Compound	Symmetry	Case	experimental value	Method	Atomic volume [Å³/atom]
IrWO4	P-421m, no. 113	-	-	PBEsol	11.0
Ag	-	-	volume = 17.06 Å³/atom (diffraction)	GFN1-xTB (tight binding)	18.9
Li2FCl	P4/mmm	-	-	LDA	12.1
AlScLa2O6	P4/mmm, no. 123	-	-	PBEsol	11.9
rock-salt SnC	-	-	-	PBEsol	13.4
Zr3La4O12	R-3, no. 148	+0.5% biaxial strain in the (0001) plane	-	MACE-MPA-0 (machine-learned potential)	14.2
hcp Pt	-	-	Pt (Fm-3m): volume = 15.09 Å³/atom (diffraction)	r²SCAN	15.5
Sc2BiAlO6	P-6m2	-	-	SevenNet-0 (machine-learned potential)	13.2
fluorite-type Al2Au	-	+1.5% uniaxial strain along [001]	unstrained Al2Au (Fm-3m): volume = 18.00 Å³/atom (diffraction)	PBE	18.7
δ3-MoN	-	-0.8% biaxial strain in the (0001) plane	unstrained MoN (P63mc): volume = 10.01 Å³/atom (diffraction)	r²SCAN	10.0
Bi2AuAgK4	C2/m, no. 12	+1% biaxial strain in the (100) plane	-	SevenNet-0 (machine-learned potential)	36.5
In2Ni8Se	P4/mmm, no. 123	-	-	LDA	12.2